Calculated properties

SnAgCl₃ (space group R3̄, no. 148), (101̄0) slab, 4.1 Å slab by HSE06 hybrid DFT → calculated direct band gap 4.225 eV
β-TaNO (space group P21/c), (100) surface, 9.8 Å film by DFT (PBEsol) → calculated direct band gap 1.612 eV; vs expt.: bulk TaNO (P21/c): smallest direct gap 2.67 eV (powder, optical)
HfGeO4 (space group P21212) by DFT (PBEsol) → calculated direct band gap 3.095 eV
Zn5Se3Te2 (space group R3m) by r2SCAN meta-GGA → calculated direct band gap 0.970 eV
MoCu₂Se₄ (space group I4̄2m, no. 121) by r2SCAN meta-GGA → calculated direct band gap 1.264 eV
Fr₄OCl₂ (space group I4/mmm, no. 139), (100) slab, 5.8 Å slab by HISS → calculated direct band gap 2.259 eV
Sn2Se3 (space group R-3c), (0001) surface, 13.0 Å film by HSEsol → calculated direct band gap 0.673 eV
CdAuCs₂O (space group P2₁/m, no. 11), (010) slab, 9.7 Å slab by MVS → calculated direct band gap 0.704 eV
Fr2MgF4 (space group I4/mmm), (100) surface, 4.2 Å film by HISS → calculated direct band gap 7.558 eV
ordered Ga₀.₅Al₀.₅P₀.₇₅As₀.₂₅ (space group P3m1, no. 156), (112̄0) slab, 7.8 Å slab by HSE06 hybrid DFT → calculated direct band gap 2.535 eV
Mg2Cd2S3Te (space group R3m), (11-20) surface, 10.5 Å film by HSE12 → calculated direct band gap 2.659 eV
ZnCa₂O₃ (space group Cmc2₁, no. 36) by DFT-LDA → calculated direct band gap 2.548 eV
BiSe2 (space group C2/m), sheet, 1 layer by HSEsol+SOC → calculated direct band gap 1.419 eV
ZnK₄Sb₂ (space group R3̄m, no. 166) by r2SCAN meta-GGA → calculated direct band gap 1.343 eV
CdMg₅S₆, (010)-oriented film, approximately 11 Å thick, {110} in cubic notation, with selenium replacing the outermost sulfur by HSE06 hybrid DFT → calculated direct band gap 1.827 eV
SnCu₂S₃, (010)-oriented film, film thickness ~11 Å, plane indexed on the ordered lattice, Te replacing the outermost S atoms by HSE06 hybrid DFT (remark: doubtful) → calculated direct band gap 0.373 eV